| Formula | Symmetry | System | Theory | Volume [Å³/atom] | experiment |
|---|---|---|---|---|---|
| WC (tungsten carbide) | R-3m | - | r²SCAN | 10 | WC (P-6m2): volume 10.32 Å³/atom (diffraction) |
| TlBiTe2 (thallium bismuth telluride) | R-3m | - | PBE | 36 | - |
| ErKTe2 | R-3m | - | PBE | 36 | volume 34.06 Å³/atom (diffraction) |
| ordered PbTe0.5Se0.5 | R-3m | - | r²SCAN+rVV10 | 32 | - |
| Tc3Ir | P63/mmc | - | r²SCAN | 14 | - |
| MoSi2-type PdTi2 | I4/mmm | - | r²SCAN | 16 | volume 16.00 Å³/atom (diffraction) |
| hollandite-type Ti4KO8 | - | - | PBE | 12 | - |
| TlY | P4/mmm | no spin | r²SCAN | 27 | TlY (Pm-3m): volume 26.39 Å³/atom (diffraction) |
| Lu4Ho2O9 | Cm | - | r²SCAN | 13 | - |
| Mn2UGe2 | I4/mmm | - | r²SCAN | 18 | volume 17.12 Å³/atom (diffraction) |
| ClF3 (chlorine trifluoride) | P1 | - | r²SCAN+rVV10 | 15 | ClF3 (P21/c): volume 16.09 Å³/atom (diffraction) |
| TiAlCdGdO6 | Pc | - | r²SCAN+U | 11 | - |
| HgTi3H3 | Pm-3n | - | r²SCAN | 11 | - |
| PbCs2F6 | Amm2 | - | HSEsol | 19 | - |
| LiCdPO4 | Pna21 | - | r²SCAN | 12 | volume 11.54 Å³/atom (diffraction) |
| KTeF7 | Fmm2 | - | r²SCAN | 20 | - |
| Fe2GeO5 | I41/amd | - | r²SCAN+U | 12 | - |
| LaHfBO5 | C2 | - | PBE | 13 | - |
| MgTi2NbN5 | Cm | - | r²SCAN | 11 | - |
| SnNiSb2 | Immm | - | r²SCAN | 24 | - |
| Cs3Hg2Cl7 | Pmm2 | - | HSE06 | 34 | - |
| TlH5P2O8 | C2/c | - | r²SCAN+rVV10 | 11 | volume 11.78 Å³/atom (diffraction) |
| Fe15Ta2Th2 | R-3m | - | r²SCAN | 15 | - |
| Mg2SbN3 | P42/mnm | - | r²SCANh | 14 | - |